First-principles data

Task: estimate the r2SCAN, harmonic result for Mn4Rh3Pt in I4/mmm.
Answer: lowest zone-center optical phonon frequency from r2SCAN (imaginary modes shown as negative) 69 cm^-1, r2SCAN maximum zone-center phonon frequency without the nonanalytic correction 251 cm^-1, lowest cell-doubling phonon frequency (r2SCAN, negative if imaginary) 69 cm^-1, largest imaginary phonon frequency (r2SCAN, given as negative, 0 if none) 0 cm^-1, phonon cutoff frequency from r2SCAN 258 cm^-1 and phonon DOS centroid (r2SCAN) 169 cm^-1

Q: What does r²SCAN give for zinc niobium fluoride (ZnNbF6) in #2?
A: The average volume per atom is 13.7 Å^3/atom.

Q: What does r²SCAN give for CrMn2Pd in P4/mmm?
A: The maximum local magnetic moment is 3.90 Bohr magnetons, the saturation magnetic polarisation J_s is 0.00 T and the abs(P(E_F)) is 0.00 %.

When BeO (P63mc) is measured, the cohesive energy is 1183.1 kJ/mol, or 6.131 eV per atom (298.15 K, enthalpy of atomisation at 298 K). When BeO (bromellite, P63mc) is measured, the density is 3.02 g/cm³.
Q: What does r²SCAN give for beryllium monoxide in #205?
A: The ρ_calc is 3.08 g cm⁻³, the E_hull (compound itself excluded from the hull) is 376 meV atom⁻¹ and the atomisation energy per atom is 5.92 eV per atom.

Task: estimate the r2SCAN+U result for V3(BO3)2 in #58.
Answer: heat of formation -2.42 eV per atom

Q: What does DD-r2SCANH with spin-orbit coupling give for LiWSbO6 in #149?
A: The theoretical E_g is 4.59 eV.

Task: estimate the r²SCAN result for strontium scandium iridium oxide (SrSc2IrO6) in #26.
Answer: net magnetization 0.00 μB/atom

Q: What does r2SCAN+rVV10 give for manganese silver arsenide (Mn5AgAs2) in #140?
A: The ρ_calc is 6.89 g cm⁻³, the E_hull (compound itself excluded from the hull) is 157 meV atom⁻¹, the atomisation energy per atom is 3.46 eV per atom and the total density of states (TDOS) at E_F is 0.52 per eV per atom.

Task: estimate the r2SCAN+rVV10 result for manganese carbide (Mn2C) in #58.
Answer: net magnetization 1.74 μB/atom

Q: What does PBEsol give for the (100) surface of CsMoO3F in P-421m?
A: The γ_surf is 0.28 J/m^2.

Task: estimate the r²SCAN result for thorium nickel phosphide (Th2NiP2) in #194.
Answer: bulk modulus 136 GPa

Q: What does r²SCAN give for magnesium aluminum vanadium oxide (MgAlVO4) in #63?
A: The heat of formation is -2.86 eV per atom.

Q: What does r²SCAN give for the (12-32) surface plane of strontium aluminum zirconium oxide (Sr7Al6ZrO18) in #148?
A: The γ_surf is 1.29 J/m^2.

Q: What does r²SCAN give for HeBa3C6 in #166?
A: The net magnetization is 0.00 μB/atom.

Task: estimate the r2SCAN+DMFT at 600 K with a fixed double counting result for FeRhAl2 intermetallic in #123 (double counting: fixed, bands: r2scan, kelvin: 600).
Answer: spectral weight on magnetic ions normalised to the total at the poorer edge of the DMFT energy gap, assigned 0 if there is no gap or a broad band sets it 0.00 %

Q: What does r²SCAN give for lithium cobalt iron sulfide (Li4CoFeS4) in #23?
A: The net magnetization is 0.00 μB/atom.

Task: estimate the r2SCAN+rVV10 result for CrSCl in I41/a.
Answer: bulk modulus 44 GPa

Q: What does a Pourbaix diagram (r2SCAN+rVV10, with tabulated energies of ions and oxides) give for Sr2ScO3Cl in P4/nmm (pH: 7)?
A: The aqueous decomposition free energy ΔG_pbx at 1.23 V and pH 7 is 0.47 eV per atom, the fraction of non-O, non-H atoms dissolved or released as gas at pH 7 and 1.23 V is 75 % and the volume of O-bearing solid corrosion products normalized to the volume of material consumed (pH 7, 1.23 V) is 0.3.

Task: estimate the PBEsol+DMFT at 600 K with a fixed double counting, paramagnetic result for nickel scandium gallium sulfide (NiScGa2S5) in #160.
Answer: m*/m_band (DMFT) 4.17, Sommerfeld coefficient γ per formula unit from DMFT 18.3 mJ/(mol K²) and max. long-lived local moment m_z (DMFT, PM phase) 0.70 Bohr magnetons

Q: What does r²SCAN give for PdAg2 intermetallic in #164?
A: The average volume per atom is 16.4 Å^3/atom.

Q: What does r²SCAN give for the (100) surface plane of barium copper sulfide (BaCu2S2) in #14?
A: The ionization potential is 3.13 eV.

Task: estimate the HSE06 result for Be2SbO3F in #146.
Answer: theoretical minimum direct band gap 6.00 eV

Task: estimate the r²SCAN result for zinc cobalt fluoride (ZnCoF6) in #225.
Answer: maximum local magnetic moment 3.36 Bohr magnetons, saturation magnetic polarisation J_s 0.00 T and energy of the lowest non-ferromagnetic order relative to the ferromagnetic state -32.5 meV per magnetic atom

Task: estimate the derived from G0W0@HSE06 result for thallium magnesium gallium fluoride (TlMgGaF6) in #74.
Answer: G₀W₀ quasiparticle gap opening relative to HSE06 2.84 eV